Crystal  Space group  System  Functional  Remark  Formation energy [eV per atom]  lab value
triclinic Ge₄SeS₃  P1  -  rev-vdW-DF2  -  -0.29  -
tetragonal Cu₄Au₃Rh  I4/mmm  -  DFT (LDA)  -  -0.02  -
Co2NiSi2  R3m  -  hybrid DFT (HSE06)  doubtful: it includes the strain energy of another functional's geometry  -0.20  -
orthorhombic RhSbTe  Pmn2₁  -  DFT-PBEsol  -  -0.52  -
trigonal FeCs₂F₆  P-3m1  ferromagnetic  AM05  doubtful: it includes the strain energy of another functional's geometry  -2.37  -
AgIrPt4Al8  P2/m  -  PET-OMat-S (machine-learned potential)  -  -0.84  -
trigonal Ge₆SSe₃Te₂  P3m1  -  DFT (LDA)  doubtful: it includes the strain energy of another functional's geometry  -0.17  -
hexagonal WNiSb₂  P6₃/mmc  -  DFT (r2SCAN)  -  0.23  -
tetragonal PtNi₃Nb₄Si₈  I-42m  -  DFT-PBEsol  -  -0.64  -
monoclinic Zr₂HfCo₂S₈  C2/m  -  DFT (r2SCAN)  doubtful: a missing or small moment may come from starting with too little spin, or none  -1.25  -
ZrPd  P4/nmm  -  hybrid DFT (HSE06)  -  -0.72  ZrPd (Cm): formation enthalpy = -122.6 kJ/mol (high-temperature mixing calorimetry at 1400 K)
tetragonal GeHf₂C₂Sn  I-4m2  -  DFT-PBEsol  -  0.37  -
tetragonal AuPdV₂  P4/mmm  -  MS1  -  -0.25  -
cubic U₃As₄  I-43d  -  DFT (r2SCAN)  -  -1.10  formation enthalpy = -720 kJ/mol (298 K)
Mg2PdAl  P4/mmm  -  DFT (LDA)  doubtful: it includes the strain energy of another functional's geometry  -0.39  -
monoclinic HfSi₃O₈  C2/m  -  AM05  doubtful: it includes the strain energy of another functional's geometry  -2.93  -